| compound | method | a [Å] | lattice parameter b [Å] | length of lattice vector c [Å] | D_calc [g/cm3] | nearest-neighbor distance averaged over all atoms [Å] | conventional-cell β [°] | lab value |
|---|---|---|---|---|---|---|---|---|
| wolframite NiWO4 | PBE | 4.615 | 5.713 | 4.964 | 7.779 | 1.897 | 90.11 | a = 4.599, b = 5.664 Å (monoclinic wolframite, 300 K, powder XRD, on the paper's own axes) |